Formula & Symmetry & Case & Theory & Remark & Result & observed \\
\hline
cubic RuCoAl$_{2}$ & Fm-3m, no. 225 & Zn on the Ru site, 1 of 8 replaced & revPBE & - & electronic density of states near the Fermi level (within about 0.4 eV) 0.412 states/eV per atom & - \\
tetragonal Ti$_{2}$IrCo & P4/mmm, no. 123 & neutral missing Co atom, cell size N$_{atoms}$ = 32 & PBE & - & electronic density of states near the Fermi level (within about 0.4 eV) 0.853 states/eV per atom; degree of spin polarisation around E$_{F}$ -0.23 %; total magnetization of the cell 2.214 Bohr magnetons; maximum site-projected spin moment 1.193 Bohr magnetons & - \\
Ni & Fm-3m & - & LAK & - & electronic density of states near the Fermi level (within about 0.4 eV) 1.087 states/eV per atom; degree of spin polarisation around E$_{F}$ -77.45 %; maximum site-projected spin moment 0.841 Bohr magnetons & ordered moment = 0.62 μB (for Ni, neutron scattering) \\
L12 PdAu$_{3}$ & - & neutral interstitial Au, cell size N$_{atoms}$ = 32 & r2SCAN & - & electronic density of states near the Fermi level (within about 0.4 eV) 0.311 states/eV per atom & - \\
C54 TiSi$_{2}$ & - & - & PBEsol & - & electronic density of states near the Fermi level (within about 0.4 eV) 0.359 states/eV per atom & - \\
tetragonal ordered Ba$_{0.5}$Sr$_{0.5}$NbO$_{3}$ & P4/mmm, no. 123 & - & PBE & - & electronic density of states near the Fermi level (within about 0.4 eV) 0.257 states/eV per atom & - \\
rhombohedral Hf$_{2}$Zr$_{2}$C$_{3}$N & R-3m, no. 166 & neutral missing C atom (next to 3 Hf and 3 Zr), cell size N$_{atoms}$ = 32 & MS2 & - & electronic density of states near the Fermi level (within about 0.4 eV) 0.206 states/eV per atom & - \\
L12 ScPd$_{3}$ & Pm-3m, no. 221 & Si on the Pd site, 1 of 24 replaced & PBEsol & - & electronic density of states near the Fermi level (within about 0.4 eV) 0.294 states/eV per atom & - \\
trigonal MoReS$_{3}$Se & P3m1, no. 156 & Sb on the Se site, -3% biaxial strain in the (0001) plane, 1/4 doping & LDA & - & electronic density of states near the Fermi level (within about 0.4 eV) 0.221 states/eV per atom & - \\
monoclinic ordered Sn$_{0.5}$Ge$_{0.3}$Si$_{0.2}$ & Cm, no. 8 & - & PBEsol & - & electronic density of states near the Fermi level (within about 0.4 eV) 0.136 states/eV per atom & - \\
rhombohedral TiMoC$_{2}$ & R-3m, no. 166 & neutral missing Mo atom, cell size N$_{atoms}$ = 28 & PBE & - & electronic density of states near the Fermi level (within about 0.4 eV) 0.343 states/eV per atom & - \\
orthorhombic HfWO$_{4}$ & Cmmm, no. 65 & - & r2SCAN & - & electronic density of states near the Fermi level (within about 0.4 eV) 0.626 states/eV per atom & - \\
rhombohedral PbSiGe$_{2}$ & R3m, no. 160 & neutral missing Ge atom (next to 3 Pb and 1 Si), cell size N$_{atoms}$ = 28 & LDA & - & electronic density of states near the Fermi level (within about 0.4 eV) 0.254 states/eV per atom & - \\
orthorhombic W$_{2}$MoVS$_{8}$ & Pmm2, no. 25 & neutral vanadium-on-W antisite defect (site 1 of 2), cell size N$_{atoms}$ = 24 & PBE+D3(BJ) & doubtful & electronic density of states near the Fermi level (within about 0.4 eV) 0.359 states/eV per atom & - \\
Nb2CAs MAX phase & P63/mmc & - & r2SCAN & - & electronic density of states near the Fermi level (within about 0.4 eV) 0.338 states/eV per atom & - \\
δ-HfN & - & Zr on the Hf site, dopant: Zr, 3.7% & PBE & - & electronic density of states near the Fermi level (within about 0.4 eV) 0.289 states/eV per atom & - \\